Simulation summary

According to r2SCAN, Ca4Ta4SO13 in Pmm2 (middle pair) has a calculated max. energy gap near E$_F$ of 1.762 eV and a calculated gap between the highest occupied and lowest unoccupied levels of 1.762 eV.

At the PBEsol level, Ga replacing Sn in HfSn$_3$S$_7$Se in R3m (sublattice concentration 1/12) shows a calculated max. energy gap near E$_F$ of 0.438 eV and a calculated gap between the highest occupied and lowest unoccupied levels of 0.000 eV.

At the OFR2 level, I replacing Cl in Fr$_2$SiCl$_6$ in Fm$\bar{3}$m (sublattice concentration 1/24) shows a calculated max. energy gap near E$_F$ of 2.798 eV and a calculated gap between the highest occupied and lowest unoccupied levels of 2.798 eV.

At the SCAN level, a neutral Ag vacancy in CsAgSe4 in P212121 (24-atom cell) shows a calculated max. energy gap near E$_F$ of 1.315 eV and a calculated gap between the highest occupied and lowest unoccupied levels of 0.000 eV. In the lab, undoped CsAgSe4 (P212121) shows a band gap of 1.63 eV (optical diffuse reflectance).

At the RS-DDH+SOC level, TlPO3 in P21/c shows a calculated max. energy gap near E$_F$ of 6.109 eV and a calculated gap between the highest occupied and lowest unoccupied levels of 6.109 eV.

According to DSH, tetragonal Zn$_2$TiO$_4$ has a calculated max. energy gap near E$_F$ of 5.509 eV and a calculated gap between the highest occupied and lowest unoccupied levels of 5.509 eV. When Zn2TiO4 (cubic inverse spinel, Fd-3m) is measured, the optical gap is 3.56 eV (direct Tauc plot, phase assigned within multiphase powder, diffuse reflectance Tauc plot).

At the HSE06+D3(BJ) level, Hf2Zr2TiSe10 in P3m1 shows a calculated max. energy gap near E$_F$ of 0.742 eV and a calculated gap between the highest occupied and lowest unoccupied levels of 0.742 eV.

According to PBEsol+D3, Ga$_5$P$_3$Se$_3$ in Pm has a calculated max. energy gap near E$_F$ of 0.658 eV and a calculated gap between the highest occupied and lowest unoccupied levels of 0.658 eV.

At the GW (G0W0@HSE06) level, K$_3$V$_5$O$_{14}$ in P31m shows a calculated max. energy gap near E$_F$ of 4.544 eV and a calculated gap between the highest occupied and lowest unoccupied levels of 4.544 eV.

At the LDA+U level, Ti substituting for Sn in SrSnO3 in Imma (1 in 8) shows a calculated max. energy gap near E$_F$ of 2.186 eV and a calculated gap between the highest occupied and lowest unoccupied levels of 2.186 eV. Experimentally, undoped SrSnO3 (Pnma) has an optical gap of 4.1 eV (roughly, an indirect gap, at an unstated temperature).

At the HSE06 level, Ge$_2$Si in P2$_1$ shows a calculated max. energy gap near E$_F$ of 1.248 eV and a calculated gap between the highest occupied and lowest unoccupied levels of 1.248 eV.

At the DD-RSH-CAM level, K4Cu2SbBi in Amm2 shows a calculated max. energy gap near E$_F$ of 1.696 eV and a calculated gap between the highest occupied and lowest unoccupied levels of 1.696 eV.

According to DSH, Fr$_2$HCl in R$\bar{3}$m has a calculated max. energy gap near E$_F$ of 5.575 eV and a calculated gap between the highest occupied and lowest unoccupied levels of 5.575 eV.

According to DD-r2SCANH, ZnSnGe2O7 in C2 has a calculated max. energy gap near E$_F$ of 5.598 eV and a calculated gap between the highest occupied and lowest unoccupied levels of 5.598 eV.

According to optB88-vdW, In$_4$GaAl$_3$N$_8$ in P3m1 has a calculated max. energy gap near E$_F$ of 0.704 eV and a calculated gap between the highest occupied and lowest unoccupied levels of 0.704 eV.

According to HSE06, a neutral S-site vacancy (site 5 of 5) in Pb$_5$Sn$_2$S$_5$Se$_2$ in Cm (simulation box of 42 atoms) has a calculated max. energy gap near E$_F$ of 0.485 eV and a calculated gap between the highest occupied and lowest unoccupied levels of 0.485 eV.